r2SCAN predicts that TaV3Ru6 [P2_1/m] has an average Bader charge of Ta of 1.30 e, an average Bader charge of V of 1.16 e and an average Bader charge of Ru of -0.80 e. r2SCAN gives RaYbF5 [C2/c] a separation of the valence-band edges of the two spin channels of 0.99 eV. r2SCAN+rVV10 shifted to the HSE06 gap gives GdRhCl6 [C2] a threshold energy for direct absorption of 1 per micrometer of 3.59 eV, a calculated E_onset − Eg of 0.29 eV, a threshold energy for direct absorption of 10 per micrometer of 3.76 eV, a linear absorption coefficient (direct transitions, 589 nm) of 0.00 per μm and an ideal solar conversion efficiency of a 0.5 micron thick PV cell without phonon-assisted absorption of 0.9 %. HSE06 predicts that Na2Li2P2S6 [C2/m] has a calculated minimum direct energy gap of 4.07 eV and a calculated electronic band gap Eg with SOC included of 3.68 eV. r2SCAN+U gives elpasolite Cs2KCeF6 a number of electrons in occupied 5p states per Cs atom of 5.9, an occupied Cs 5p band centre relative to the VBM of -9.78 eV, a number of electrons in occupied 3p states per K atom of 6.0, an occupied K 3p band centre relative to the VBM of -13.53 eV, a number of electrons in occupied 5d states per Ce atom of 1.0 and an occupied Ce 5d band centre relative to the VBM of -6.03 eV. r2SCAN+rVV10 gives C7H6ClNO [P2_1/c] a number of electrons in occupied 2p states per C atom of 2.8, an occupied C 2p band centre relative to the VBM of -4.78 eV, a number of electrons in occupied 1s states per H atom of 0.7, an occupied H 1s band centre relative to the VBM of -5.99 eV, a number of electrons in occupied 2p states per O atom of 4.5 and an occupied O 2p band centre relative to the VBM of -4.56 eV. r2SCAN gives La2Ni5Al5 [Pm] a number of electrons in occupied 3p states per Al atom of 2.3 and a barycentre of the filled part of the Al 3p band referenced to the Fermi energy of -3.25 eV. HSE06 predicts that Sr3GeS4 [Pmn2_1] has a calculated minimum direct energy gap of 2.77 eV and a calculated electronic band gap Eg with SOC included of 2.76 eV. r2SCAN gives Cu5AlGe [P4/mmm] a Drude plasma energy ħΩ_p of 7.88 eV, a vF,rms of 10.3 ×10⁵ m/s, a figure of merit ρ0λ of 8.36 ×10⁻¹⁶ Ω m², an ωp,min of 7.39 eV, a maximum plasma frequency of 8.12 eV and a resistivity × MFP along the best axis of 7.89 ×10⁻¹⁶ Ω m². r2SCAN gives K2ZrF6 [Cmcm] a mass per unit volume of 3.64 g/cm^3. In the lab, it shows a density of 3.58 g/cm³ (orthorhombic). r2SCAN+rVV10 gives Ba4PbSe5 [I4] a number of electrons in occupied 5p states per Ba atom of 6.0, an occupied Ba 5p band centre relative to the VBM of -11.92 eV, a number of electrons in occupied 6s states per Pb atom of 1.9, an occupied Pb 6s band centre relative to the VBM of -6.65 eV, a number of electrons in occupied 6p states per Pb atom of 1.7 and a number of electrons in occupied 4p states per Se atom of 5.3. r2SCAN predicts that orthorhombic perovskite CaZrS3 has a K0 of 75 GPa. r2SCAN gives La3Co4Si4 [Immm] a ρ × λ (worst axis) of 130 ×10⁻¹⁶ Ω m². HSE06 predicts that Li2CuRhF8 [Cmmm] has a calculated minimum direct energy gap of 1.92 eV. r2SCAN gives MoRhPt [I4mm] a heat of formation of -0.28 eV per atom. r2SCAN+U gives MnHf(AsO4)2 [I-4m2] a volume per atom of 11.7 Å3/atom. r2SCAN gives SrY2Ag [P4mm] a volume dependence of the magnetic moment, ∂ln m/∂ln V of 0.00 and a K of 35.0 GPa. r2SCAN+U predicts that YNi(SO4)(OH)3 [Pnma] has a volume per atom of 10.0 Å3/atom. In the lab, it shows a volume of 10.02 Å³/atom (293 K, diffraction). r2SCAN gives Li2Cd2O3 [C2/m] an effective hole mass parallel to b of 0.39 m_e, a mh* along [10−1] of 1.2 m_e and a hole effective mass at 21° from the c* axis of 21 m_e. r2SCAN gives La6Mg2FeCo [R3m] a magnetic moment of 0.00 μB per atom. r2SCAN gives La6AuN [R-3] a heat of formation of -0.55 eV per atom. r2SCAN predicts that ZrTi2Ge [Cmcm] has a modulus of elasticity in shear of 72.7 GPa, an E-modulus of 183 GPa, a Poisson's ratio (μ) of 0.26, a mass per unit volume of 5.97 g/cm^3, a K of 126 GPa and a universal anisotropy index A^U of 0.92. r2SCAN+U gives cubic Sr2NiWO6 [Fm-3m] a Vzz at the Sr nucleus of 0.00 ×10²¹ V/m², a Vzz at the Ni nucleus of 0.007 ×10²¹ V/m², a ηQ(Ni) of 0.00, a Ni quadrupolar coupling constant CQ (absolute value) of 0.027 MHz, a frequency of the uppermost Ni NQR line of 0.013 MHz and a Vzz at the W nucleus of -0.119 ×10²¹ V/m². r2SCAN predicts that Gd2YMg3AgAu2 [Amm2] has a number of electrons in occupied 5d states per Gd atom of 2.4, a barycentre of the filled part of the Gd 5d band referenced to the Fermi energy of -1.98 eV, a number of electrons in occupied 4f states per Gd atom of 7.0, a barycentre of the filled part of the Gd 4f band referenced to the Fermi energy of -5.73 eV, a number of electrons in occupied 4d states per Y atom of 2.3 and a barycentre of the filled part of the Y 4d band referenced to the Fermi energy of -1.96 eV.